| compound | symmetry | case | theory | remark | highest optical phonon frequency at Γ [1/cm] | measured |
|---|---|---|---|---|---|---|
| ordered InP0.5As0.5 | R3m | - | SevenNet-l3i5 (machine-learned potential) | without LO-TO splitting | 314 | - |
| CrSi2 | P6422 | -1.2% uniaxial strain along [0001] | PET-MAD-S 1.6 (machine-learned potential) | without LO-TO splitting | 484 | unstrained CrSi2 (P6422): highest zone-centre phonon = 456 cm⁻¹ (single crystal, 295 K, circularly polarised Raman) |
| ZrTi3Se8 | C222 | - | SevenNet-l3i5 (machine-learned potential) | without LO-TO splitting | 256 | - |
| Sn2CdPbS4 | C2/m | - | LDA | without LO-TO splitting | 241 | - |
| cubic perovskite CsCdF3 | Pm-3m | - | GGA-PBE | without LO-TO splitting | 341 | - |
| Mo2W | Fmmm | - | SevenNet-0 (machine-learned potential) | without LO-TO splitting | 179 | - |
| NiPtFe2 | R-3m | - | EAM (force field) | without LO-TO splitting | 278 | - |
| ordered K0.5Li0.5Te | P63/mmc | at 3 GPa | GGA-PBEsol | without LO-TO splitting | 219 | - |
| ordered Ba0.8Sr0.2ZrO3 | Cmmm | - | rigid-ion Morse (force field) | without LO-TO splitting | 892 | - |
| CdI2-type PtSe2 | - | -2.25% biaxial strain in the (0001) plane, other dimensions held | LDA | without LO-TO splitting | 232 | - |
| ScHO2 | Cmc21 | at 2 GPa | r2SCAN+D3(BJ) | without LO-TO splitting | 3120 | - |
| B2NSb | R3m | - | GGA-PBEsol | without LO-TO splitting | 974 | - |
| Nb5TaN6 | Cm | - | PET-OMAD-S (machine-learned potential) | without LO-TO splitting | 658 | - |
| alpha-AlLiO2 | R-3m | +2% biaxial strain in the (0001) plane | PBE+D3(BJ) | without LO-TO splitting | 694 | - |
| hcp Ni | P63/mmc | +3% biaxial strain in the (0001) plane, other dimensions held | GGA-PBEsol | without LO-TO splitting | 277 | - |
| Sn2CGe | P-4m2 | at 4 GPa | PET-OMat-S (machine-learned potential) | without LO-TO splitting | 469 | - |
| ZB GaAs | - | +3% biaxial strain in the (001) plane | GFN1-xTB (tight binding) | without LO-TO splitting | 203 | unstrained GaAs (F-43m): highest zone-centre phonon = 269.1 cm⁻¹ (polycrystal, 295 K, micro-Raman) |
| Au2Li | P-3m1 | - | SevenNet-l3i5 (machine-learned potential) | without LO-TO splitting | 422 | - |
| InTe | I4/mcm | - | GGA-PBEsol | without LO-TO splitting | 183 | - |
| rock-salt YBi | Fm-3m | - | LDA | without LO-TO splitting | 152 | - |
| Al4Se3S | P3m1 | - | PET-MAD-S 1.6+D3(BJ) (machine-learned potential) | without LO-TO splitting | 454 | - |
| MoMg4N4 | P-43m | - | PET-OMat-S (machine-learned potential) | without LO-TO splitting | 583 | - |
| Mg3Cs2N2S | P6/mmm | - | PET-OMat-S (machine-learned potential) | without LO-TO splitting | 834 | - |
| VK2AsO6 | Fm-3m | at 9 GPa | GGA-PBE | without LO-TO splitting | 812 | - |